Q: What does r²SCAN+U give for Co(VO)2(PO4)2·4H2O [#87]?
A: The density is 2.89 g/cm³ and the energy above competing phases is -8 meV/atom.

Task: estimate the r2SCAN result for BGdO3 [#2].
Answer: volume 11.6 Å³ per atom
When BGdO3 (P63/mmc) is measured, the volume is 12.60 Å³/atom (diffraction).

Q: What does PBE give for FTl [#199]?
A: The net moment is 0.00 μB per atom.

Task: estimate the r²SCANh result for NaNbO6Y2 [#146].
Answer: energy of formation -3.27 eV per atom

Task: estimate the PBE result for Li3NbSe4 [P-43m].
Answer: net moment 0.00 μB per atom

Q: What does PBE give for NaNbO3 (phase Q)?
A: The net moment is 0.00 μB per atom.

Q: What does HSE06 give for F3La [#194]?
A: The calculated least direct gap is 9.52 eV.
Measurements on F3La (P-3c1) find a band gap of 10.0 eV (approximate value).

Q: What does r2SCAN give for Na8Pb3Pd9 [#12]?
A: The density is 6.69 g/cm³, the energy above competing phases is 83 meV/atom, the cohesive energy is 2.87 eV/atom and the states at Fermi level is 0.41 per eV per atom.

Task: estimate the r²SCAN+U result for BiFeO3 [#54].
Answer: density 7.25 g/cm³ and energy above competing phases 14 meV/atom
Measurements on BiFeO3 (R3c) find a density of 8.37 g/cm³.

Q: What does PBE give for Ag2AsKO4 [#121]?
A: The net moment is 0.00 μB per atom.

Q: What does r²SCAN+U give for Fe2O3 [#8]?
A: The volume is 11.2 Å³ per atom.
When Fe2O3 (R-3c) is measured, the volume is 10.04 Å³/atom (diffraction).

Q: What does PBE give for AlAu2Zn [#123]?
A: The volume is 18.8 Å³ per atom.

Task: estimate the r2SCAN result for BiThTaO6 [Pc] (no spin).
Answer: volume 13.9 Å³ per atom

Q: What does HSE06 give for SrZnSi2N4 [P6322]?
A: The calculated band gap is 3.16 eV.

Task: estimate the the RPA on formation and cohesion (on PBEsol's orbitals) result for BPd6Sn2 [#225].
Answer: cohesive energy by the RPA 4.14 eV per atom

Q: What does r²SCAN+rVV10 give for I2Sn [#62]?
A: The calculated band gap is 2.33 eV.
In experiments on I2Sn (C2/m), the band gap is 2.4 eV.

Task: estimate the r²SCAN+rVV10 result for Re3S2Br5 [R3].
Answer: energy of formation -0.54 eV per atom

Q: What does r2SCAN give for CsCu4S3 [#123]?
A: The net moment is 0.00 μB per atom.

Task: estimate the LAK result for orthorhombic Sr2Si [Pnma].
Answer: energy of formation -0.37 eV per atom
Measurements on it find a formation enthalpy of -119.1 kJ/mol (powder, 298 K, Knudsen effusion mass spectrometry and weight loss).

Q: What does r2SCAN give for Ni2O5P [#141]?
A: The calculated band gap is 0.00 eV.

Task: estimate the r2SCAN result for MnPtSi [#62].
Answer: energy of formation -0.67 eV per atom

Q: What does r2SCAN give for AuEu2HPd5 [#47]?
A: The net moment is 1.49 μB per atom.

Task: estimate the PBE result for HfMnO6Ta [#43].
Answer: energy of formation -2.67 eV per atom

Q: What does r2SCAN give for OSr [#194]?
A: The volume is 20.3 Å³ per atom.
In experiments on OSr (Fm-3m), the volume is 17.19 Å³/atom (298 K, diffraction).